DFT results

Within PBE, monoclinic HfN8TiZr6 (#10) (remark: doubtful: it includes the strain energy of another functional's geometry) is found to have a formation enthalpy of -1.83 eV atom⁻¹. rhombohedral Ge2HfO6Zr (#160) was studied in PBE0 (remark: doubtful: the step to a band edge, which was taken from another method's bands, may not hold here), where its computed band gap equals 5.50 eV. Within r²SCAN, rhombohedral magnesium germanium nitride (#166) (+2% biaxial strain in the (0001) plane, other dimensions held) is found to have a mean clamped-ion dielectric constant of 6.050, a directionally averaged long-wavelength refractive index of 2.460 and an optical anisotropy Δn (ne − no) of -0.240. Within PBEsol, Ni2AlSb (P4mm) (-3% biaxial strain in the (100) plane) is found to have an electronic DOS in a window of about ±0.2 eV centered on the Fermi energy of 0.411 states/eV per atom and a Fermi velocity averaged over the Fermi surface of 4.667 10⁵ m/s. monoclinic C6Hf2Ta3W (#5) was studied in SevenNet-l3i5 (machine-learned potential), where its B0 equals 284 GPa. Within GFN1-xTB (tight binding), rhombohedral Nb4Se3 (#166) is found to have a volume of 18.7 Å^3/atom. hexagonal Mo5N8W3 (#187) (-2.25% biaxial strain in the (0001) plane) was studied in r²SCAN, where its cell length a equals 2.783 Å, its unit cell dimension c equals 23.28 Å, its crystal density equals 12.16 g/cc, its avg. NN distance rNN equals 2.143 Å, its smallest first-neighbour distance of molybdenum equals 2.120 Å and its distance from molybdenum to the furthest atom in its first coordination sphere equals 2.203 Å. tetragonal BiCuOSe (#129) (+0.8% uniaxial strain along [100]) was studied in PBE, where its computed direct gap Eg,dir equals 0.248 eV. Within PBE+D3(BJ), CuVPCl (Fmm2) (remark: not the ground state) is found to have a crystal density of 5.034 g/cc, an avg. NN distance rNN of 2.428 Å, a cell length a of 6.877 Å, a b-axis lattice constant of 9.596 Å, a unit cell dimension c of 7.235 Å and an average of the 8 shortest interatomic distances from the V site of 2.660 Å. cubic CrNbO6PbSr (#216) (-1.5% biaxial strain in the (001) plane) was studied in PET-OMat-S (machine-learned potential), where its strain energy equals 6.175 meV atom⁻¹ and its average in-plane stress (tensile positive) equals -5.262 GPa. Within PBEsol, orthorhombic Ba2O6SnTi (#25) (remark: doubtful: it includes the strain energy of another functional's geometry) is found to have a formation enthalpy of -2.73 eV atom⁻¹. cubic GeSn (#216) was studied in RPBE, where its B0 equals 42 GPa. γ′-Fe3NNi (+1.5% uniaxial strain along [110]) was studied in LDA, where its magnetic moment equals 1.24 μ_B/atom. As measured, unstrained Fe3NNi (Pm-3m) has a saturation moment per atom of 1.43 μB (powder). tetragonal HfO6SnSr2 (#87) was studied in PBEsol, where its formation enthalpy equals -2.89 eV atom⁻¹. Within SevenNet-l3i5 (machine-learned potential), tetragonal O6Pb2RuSn (#123) (remark: without LO-TO splitting) is found to have a highest phonon wavenumber at q = 0 (without LO–TO splitting) of 711 cm^-1. Within PBEsol, orthorhombic HfN3Zr2 (#63) (-3% biaxial strain in the (001) plane) is found to have an electronic DOS in a window of about ±0.4 eV centered on the Fermi energy of 0.287 states/eV per atom, a strain energy of 48.90 meV atom⁻¹ and an average in-plane stress (tensile positive) of -24.09 GPa.